{"formula": "SnWSSe3", "sg": "Pm", "xc": "r²SCAN+rVV10", "calculated density [g/cm3]": 6.659, "⟨d_NN⟩ [angstrom]": 2.495, "a [angstrom]": 5.885, "b [angstrom]": 3.578, "c [angstrom]": 6.773, "angle β between the conventional lattice vectors a and c [degrees]": 91.92}
{"formula": "TiSiC2", "sg": "P6_3mc", "xc": "PET-OMat-S (machine-learned potential)", "remark": "without LO-TO splitting", "highest phonon wavenumber at q = 0 (without LO–TO splitting) [cm-1]": 765}
{"formula": "Ta6CrMo5", "sg": "Immm", "xc": "HSE12", "computed energy band gap [eV]": 0.00}
{"formula": "V3Al", "sg": "P6_3/mmc", "xc": "SOGGA", "heat of formation [eV atom⁻¹]": -0.05}
{"formula": "Ti3Ni2Al", "sg": "P4/mmm", "xc": "DFT-r2SCAN", "density of states within about 0.2 eV of the Fermi energy [states/eV per atom]": 1.026, "VRH shear modulus G [GPa]": 47.96, "Young's modulus (Voigt–Reuss–Hill average) [GPa]": 129.5, "elastic stiffness coefficient c11 [GPa]": 185.6, "elastic stiffness coefficient c12 [GPa]": 122.6, "elastic stiffness coefficient c13 [GPa]": 118.3}
{"formula": "Tl2Ti2O7", "sg": "C2/m", "xc": "DFT-r2SCAN", "conduction-band effective mass [m_e]": 0.77}
{"formula": "Cs2LaYO4", "sg": "P2/m", "xc": "SevenNet-0+D3(BJ) (machine-learned potential)", "lowest Γ-point phonon frequency excluding acoustic modes (imaginary reported as negative) [cm-1]": 50.22}
{"formula": "InSb", "sg": "P-6m2", "xc": "TPSS", "atomic volume [Å3/atom]": 26.8, "measured": "InSb (F-43m): volume = 33.85 Å³/atom (diffraction)"}
{"formula": "Pb4SnS3Se2", "sg": "I4/mmm", "xc": "PET-OMAD-S (machine-learned potential)", "atomic volume [Å3/atom]": 26.4}
{"formula": "A15 V3Pt", "sg": "Pm-3n", "case": "+2% biaxial strain in the (001) plane, other dimensions held", "xc": "PET-OMat-S (machine-learned potential)", "strain energy per atom [meV per atom]": 16.61, "mean in-plane stress σ_∥ (positive = tensile) [GPa]": 9.224}
{"formula": "TiRu4NiAl2", "sg": "R-3m", "xc": "r²SCAN+rVV10", "heat of formation [eV atom⁻¹]": -0.55}
{"formula": "FeCo2Al", "sg": "P4/mmm", "xc": "DFT-PBEsol", "lowest Γ-point phonon frequency excluding acoustic modes (imaginary reported as negative) [cm-1]": 161.8}
{"formula": "C8H8OSe2", "sg": "P-1", "xc": "HSE06+D3", "atomic volume [Å3/atom]": 11.3}
{"formula": "Mg6SnAl", "sg": "P4/mmm", "xc": "SevenNet-l3i5 (machine-learned potential)", "atomic volume [Å3/atom]": 21.9}
{"formula": "HfNb2Pd15Si3", "sg": "Cmmm", "case": "+1.6% strain applied along the [010] axis", "xc": "DFT-PBEsol", "density of states within about 0.4 eV of the Fermi energy [states/eV per atom]": 0.628, "strain energy per atom [meV per atom]": 2.187, "σ_uniaxial (tensile > 0) [GPa]": 2.914}
{"formula": "TiV4Mo", "sg": "F-43m", "xc": "DFT-HSE06", "density of states within about 0.2 eV of the Fermi energy [states/eV per atom]": 1.365, "elastic stiffness coefficient c11 [GPa]": -53.85, "elastic stiffness coefficient c12 [GPa]": 338.3, "elastic stiffness coefficient c44 [GPa]": 10.92}
{"formula": "Na3AuS2", "sg": "R32", "xc": "DFT (LDA)", "conduction-band effective mass [m_e]": 0.52}
{"formula": "GeGa2S4", "sg": "I-4m2", "xc": "DFT-r2SCAN", "calculated density [g/cm3]": 4.295, "⟨d_NN⟩ [angstrom]": 2.380, "a [angstrom]": 5.178, "c [angstrom]": 9.813, "average of the 6 shortest interatomic distances from the Ga site [angstrom]": 2.512}
{"formula": "Ni5Al3", "sg": "P3m1", "xc": "DFT-PBEsol", "compression modulus [GPa]": 158}
{"formula": "Ti5TaRu6", "sg": "Cmmm", "xc": "BEEF-vdW", "computed energy band gap [eV]": 0.00}
{"formula": "C20H18", "sg": "C2", "case": "(001)-plane biaxial strain: +2.4%", "xc": "r²SCAN+D3(BJ)", "direction-averaged hole mass m_h (harmonic mean) [m_e]": 3.087, "strain energy per atom [meV per atom]": 0.227, "mean in-plane stress σ_∥ (positive = tensile) [GPa]": 0.190}
{"formula": "Mg2GdAg", "sg": "I4/mmm", "case": "external pressure of 3 GPa", "xc": "DFT-PBEsol", "relative volume variation [%]": -5.014}
{"formula": "Pb4Sn2S3Se3", "sg": "Cm", "case": "(100)-plane biaxial strain: -1.5%", "xc": "optB88-vdW", "computed energy band gap [eV]": 0.36}
{"formula": "C10H4Cl2N2S", "sg": "P-1", "case": "external pressure of 6 GPa", "xc": "GW (G₀W₀@r²SCAN)", "computed energy band gap [eV]": 2.48}
{"formula": "Sc4AgGa2In", "sg": "R-3m", "xc": "DFT-r2SCAN", "a [angstrom]": 4.832, "c [angstrom]": 23.81, "calculated density [g/cm3]": 5.607, "⟨d_NN⟩ [angstrom]": 2.902, "d_min(Sc–first shell) [angstrom]": 2.876, "largest Sc–ligand distance in the first coordination shell [angstrom]": 3.503}
{"formula": "GdC2", "sg": "C2/c", "xc": "DFT-r2SCAN", "remark": "without LO-TO splitting", "highest phonon wavenumber at q = 0 (without LO–TO splitting) [cm-1]": 1711}
{"formula": "RhPtAgAl", "sg": "F-43m", "case": "external pressure of 10 GPa", "xc": "PBEsol+DMFT", "maximum long-time d-shell magnetic moment in the paramagnetic phase [μB]": 0.097, "largest unscreened (instantaneous) d-shell local moment [μB]": 1.161, "quasiparticle mass renormalization": 1.101}
{"formula": "Ni2Ag2In5Bi", "sg": "P3m1", "case": "(0001)-plane biaxial strain: +1.5%", "xc": "DFT-r2SCAN", "a [angstrom]": 4.604, "c [angstrom]": 11.64, "calculated density [g/cm3]": 8.676, "⟨d_NN⟩ [angstrom]": 2.752, "d_min(In–first shell) [angstrom]": 2.647, "largest In–ligand distance in the first coordination shell [angstrom]": 3.496}
{"formula": "Sn4Zr4CN", "sg": "C2/m", "xc": "PET-OMat-S (machine-learned potential)", "heat of formation [eV atom⁻¹]": 0.29}
{"formula": "PuSi", "sg": "Pnma", "xc": "DFT-PBEsol", "heat of formation [eV atom⁻¹]": -0.61}
{"formula": "ZrCo2Ge3", "sg": "I4/mmm", "xc": "PET-OMat-S (machine-learned potential)", "lowest Γ-point phonon frequency excluding acoustic modes (imaginary reported as negative) [cm-1]": 64.52}
{"formula": "Pd3Cu7", "sg": "C2/m", "case": "+2.4% strain applied along the [001] axis", "xc": "HISS", "atomic volume [Å3/atom]": 13.1}